Computed values

## orthorhombic WFeP (Pnma, #62), non-spin-polarized
r2SCAN results
ΔE_f: -0.28 eV per atom

## Ba2OsH6 (Fm-3m)
r2SCAN results
theoretical density: 5.98 g/cc
energy of cohesion: 3.56 eV per atom

## hexagonal Na3Ba3Bi2Sb (P-62m, #189)
r2SCAN+rVV10 results
theoretical density: 5.23 g/cc
ΔE vs. competing phases: 4 meV/atom
energy of cohesion: 3.00 eV per atom

## trigonal KLiSiF6 (P312, #149)
r2SCAN, of the electrons alone, at long wavelengths results
double refraction: 0.004
refraction index: 1.341

## orthorhombic magnesium chromate (MgCrO4) (Cmcm, #63)
r2SCAN results
theoretical density: 3.22 g/cc
ΔE vs. competing phases: -82 meV/atom
energy of cohesion: 5.04 eV per atom

## chalcopyrite BeCN2
r2SCAN results
ε_∞: 4.60
frequency of the lowest-lying optic mode at the zone centre: 628 cm^-1
frequency of the highest optical mode at the Γ point (LO–TO splitting included): 1252 cm^-1
Pekar factor 1/ε_∞ − 1/ε_0: 0.0752

## tetragonal K2MnAsCl (P4/nmm, #129)
HSE06 results
computed band gap: 1.61 eV

## trigonal HfSeS (P3m1, #156)
HSE06 results
computed lowest direct bandgap: 2.48 eV

## rhombohedral MgMnI6 (R3, #146)
r2SCAN+rVV10 results
theoretical density: 4.96 g/cc
ΔE vs. competing phases: 71 meV/atom
energy of cohesion: 2.44 eV per atom

## cubic LiCuSn (F-43m, #216)
r2SCAN results
net magnetization: 0.00 Bohr magnetons per atom

## BaIn6 (Cmmm)
r2SCAN results
net magnetization: 0.00 Bohr magnetons per atom

## CrMn2P12 (C2/c)
r2SCAN results
theoretical density: 4.19 g/cc
ΔE vs. competing phases: 70 meV/atom
energy of cohesion: 3.64 eV per atom

## Cd3S2Br2 (R-3m)
a calculation of effective masses (r2SCAN on HSE06+D3's structure, without spin-orbit coupling) results
average hole effective mass: 1.29 mₑ
electron DOS mass: 0.79 mₑ
minimum directional electron effective mass: 0.28 mₑ
heaviest principal electron mass: 0.68 mₑ
interband spacing to the next-higher band at the electron band edge: 1.99 eV
hole density-of-states effective mass: 5.50 mₑ

## tetragonal AcAgTe2 (P-42_1m, #113)
r2SCAN+rVV10 results
remark: without LO-TO splitting
maximum zone-center phonon frequency (no LO-TO splitting): 146 cm^-1

## Ag2ICl (P3m1)
r2SCAN results
ε_∞ (r2SCAN): 4.21

## monoclinic antimony telluroiodide (SbTeI) (C2/m, #12)
r2SCAN+rVV10 results
atomic volume: 35.7 A^3/atom
experiment: volume 34.63 Å³/atom (diffraction)